First-principles data

Within DFT-PBEsol, the (001) B1 LiCl surface (d$_{slab}$ = 7.7 Å) is found to have a calculated band-gap energy of 5.84 eV. In the lab, bulk LiCl (Fm-3m) shows a band gap of 9.4 eV.